Calculated properties

- Ag2SnTe3 (space group Cmc21): HISS electron effective mass 0.11 electron masses
- ZrSnTe$_4$ (zirconium tin telluride) (space group Cmc2$_1$), freestanding sheet, 1 layer: rev-vdW-DF2 (remark: doubtful: two programs disagree under rev-vdW-DF2) electron effective mass 0.63 electron masses
- wurtzite ZnS (space group P63mc): GGA-PBEsol electron effective mass 0.17 electron masses; vs lab value: electron mass = 0.28 m_e (experimental value quoted from Madelung's 1992 compilation)
- HfSnO$_4$ (hafnium tin oxide) (space group I4$_1$/amd): HSE electron effective mass 0.39 electron masses
- Nb$_3$TeCl$_7$ (space group P-3m1), freestanding sheet, 2 layers: rVV10 (remark: doubtful: the result may have an error that comes from the set-up or the analysis) electron effective mass 2.25 electron masses
- NaBaSr3Ta3O12 (space group R-3m): r²SCAN+rVV10 electron effective mass 0.78 electron masses
- Mg2Hg2Se3S (space group Pm): mBEEF electron effective mass 0.16 electron masses
- CdZn3STe3 (space group Amm2): GGA-PBEsol electron effective mass 0.10 electron masses
- ThOHCl (space group R-3m), freestanding sheet, 1 layer: r²SCAN+D3(BJ) electron effective mass 3.15 electron masses
- In$_2$GaPSb$_2$ (space group I-4m2): HISS electron effective mass 0.05 electron masses
- Cu$_2$CdHfS$_4$ (copper cadmium hafnium sulfide) (space group Fmm2): GGA-PBEsol (remark: doubtful: it relaxed to a cell whose proportions differ from the given one's by over 8%) electron effective mass 0.67 electron masses
- Ag2InAsSe4 (space group Aem2): r²SCAN electron effective mass 0.54 electron masses
- HgZn$_2$S$_3$ (mercury zinc sulfide) (space group P3m1): GGA-PBEsol electron effective mass 0.10 electron masses
- Zr$_4$Rh$_4$SbAs$_3$ (space group P-43m): DFT-LDA electron effective mass 0.32 electron masses
- CsTl$_4$I$_5$ (cesium thallium iodide) (space group Immm): DFT-LDA electron effective mass 0.46 electron masses
- Cs5AuBr4 (space group I4/mmm): SCAN+rVV10 electron effective mass 0.53 electron masses